First-principles data

Compound & Space group & System & Method & Remark & Result & observed \\
\hline
Zr2Ga3 & Fdd2 & (311) surface & r²SCAN+rVV10 & - & surface energy 2.0 J/m2 & - \\
ZrSe2 & P-3m1 & - & HSE06+D3 & without LO-TO splitting & top optical phonon 268 cm-1 & - \\
Cd2Si2AsP3 & C2, #5 & - & AMSET without the carriers' screening of phonons (r²SCAN's bands fitted to HSE06's, with spin-orbit coupling) & - & share of polar phonons in the pure crystal's scattering of electrons at 300 K 93 %; ratio of the best axis's peak power factor with electrons at 300 K by AMSET to the worst axis's at that doping 1.8; peak power factor with electrons at 300 K by AMSET along the best axis 8.3 μW/(cm K²); conductivity with 10¹⁹ electrons per cm³ at 300 K by AMSET 217 S/cm; mobility with 10¹⁹ electrons per cm³ at 300 K by AMSET 135 cm²/(V s) & - \\
Ca6ZnMnO8 & P4/mmm & (111) surface & r²SCAN+U & - & surface energy 1.6 J/m2 & - \\
LiSrSb2 & Pnma, #62 & - & r²SCAN+rVV10 & - & energy of formation -0.8 eV/atom & - \\
KTeCl5 & Cc, #9 & - & r2SCAN & - & density 2.60 g/cm³; energy above competing phases 45 meV/atom; cohesive energy 2.53 eV/atom & - \\
Ca3TeSe2 & Immm, #71 & (001) surface & r²SCAN+rVV10 & - & surface energy 0.5 J/m2 & - \\
DySb3S6 & P21/m, #11 & - & HSE06 & 4f levels left out & calculated least direct gap 1.52 eV; calculated band gap with spin-orbit coupling 1.49 eV & - \\
In4Se3 & Pnnm & - & HSEsol & - & calculated band gap 0.6 eV & band gap = 0.65 eV (approximate) \\
Cu2CdSiTeS3 & Cm, #8 & - & r²SCAN+rVV10 & - & volume 21 Å³/atom & - \\
spinel mercury indium sulfide & - & gap: HSE06, wavelength: 532, pitch: 239, height: 266 & an index that was given by hand & with an index that was given by hand & efficiency of a flat lens's zone at 532 nm 39.8 %; film's refractive index n at 532 nm 2.98; film's extinction coefficient k at 532 nm 0.12 & - \\
Sr2ZnS3 & Pnma & - & r²SCAN+rVV10 & - & binding energy of the lowest exciton with the ions' screening 0.0659 eV; radius of the lowest exciton with the ions' screening 10.9 Å; phonon energy under which nine tenths of the ions' screening lies 41 meV; share by which the ions weaken the binding of the lowest exciton, be it direct or indirect 57 % & - \\
Al2Ge2O7 & C2/c, #15 & temperature: 300 & HSE06 & - & lattice thermal conductivity along c at 300 K by the Boltzmann equation in HSE06 12.32 W/(m K) & - \\
NiO (nickel oxide) & Fm-3m, #225 & - & Boltzmann equation in r²SCAN+U & without scattering by spins & ratio of the best direction's lattice thermal conductivity to the worst's at 300 K by the Boltzmann equation in r2SCAN+U 1.00; lattice thermal conductivity in its worst direction at 300 K by the Boltzmann equation in r2SCAN+U 42.23 W/(m K); mean lattice thermal conductivity at 300 K by the Boltzmann equation in r2SCAN+U 42.23 W/(m K); mean lattice thermal conductivity in r2SCAN+U at 300 K in grains of 20 nm 11.1 W/(m K) & thermal conductivity = 30 W/(m K) (300 K) \\
Sc2GaSn3 & Amm2, #38 & - & r2SCAN & - & energy of formation -0.5 eV/atom & - \\
Ca2Zr3O8 & C2/m, #12 & - & HSE06 & - & calculated band gap 5.5 eV & - \\
YZrSn & P4/nmm, #129 & - & r2SCAN & - & volume 26 Å³/atom & - \\
MgAs4 & P41212 & - & r2SCAN & - & energy of formation -0.3 eV/atom & formation enthalpy = -126 kJ/mol, or -0.261 eV/atom (298 K) \\
SrZrGeO5 & C2/c, #15 & - & HSE06 & - & calculated least direct gap 5.49 eV; calculated band gap with spin-orbit coupling 5.49 eV & - \\
Sr3GeO5 & I4cm, #108 & - & r2SCAN & - & energy of formation -2.8 eV/atom & - \\
Y5Ge4 & Cmce, #64 & - & r2SCAN & - & energy of formation -1.0 eV/atom & - \\
In2AlN3 & Cmc21 & - & r²SCANh & - & static permittivity 10 & - \\
Ag2ZnSiSe4 & Pc, #7 & - & r2SCAN & - & density 5.36 g/cm³; energy above competing phases 6 meV/atom; cohesive energy 3.22 eV/atom & - \\
Ag2MgGeS4 & Pc, #7 & temperature: 300 & Boltzmann equation in r²SCAN & - & mean lattice thermal conductivity at 300 K by the Boltzmann equation in r2SCAN 0.60 W/(m K); lattice thermal conductivity in r2SCAN at 300 K in the worst direction 0.57 W/(m K); ratio of the lattice thermal conductivity in r2SCAN at 300 K in the best direction to that in the worst 1.1; mean width of the phonons, as a share of their frequency, in r2SCAN at 300 K 5.2 %; share of the lattice thermal conductivity that is tunnelling between modes at 300 K by the Boltzmann equation in r2SCAN 27.49 % & - \\
Mo5Cr11 & Pm & no spin & r²SCAN+rVV10 & - & volume 13 Å³/atom & - \\
Ni2Pd3 & C2/c, #15 & - & r²SCAN, with independent particles & - & film's extinction coefficient k at 193 nm 1.61; film's refractive index n at 193 nm 0.96 & - \\
BaZnV2O7 & P21/c & - & r²SCAN+U & - & volume 14 Å³/atom & - \\
Mg2HgZnSe4 & I-42m, #121 & - & an optimally tuned hybrid (PBE-based) & - & tuned share of exact exchange at short range 37.7 %; spread of the Wannier function that it's tuned on 2.39 Å² & - \\
Ba3Sc2O7 & I4/mmm, #139 & - & r2SCAN & - & shear modulus 46 GPa; Young's modulus 121 GPa & - \\
BaZnO2 & P3121 & - & PBE0 & - & net moment 0.0 μB/atom & - \\
tetragonal sodium tantalate & P4/mbm, #127 & - & r²SCAN+rVV10 & - & energy of formation -2.9 eV/atom & NaTaO3 (orthorhombic perovskite, Pnma): formation enthalpy = -1378 kJ/mol (powder, 298 K, oxide melt solution calorimetry with thermochemical cycle) \\
Ba2Zn2Sb2O & P63/mmc & temperature: 600, bands: hse06, carriers: holes, doping: 19 & perturbation theory (r²SCAN) & - & electronic permittivity, as AMSET was given it 10.6 & - \\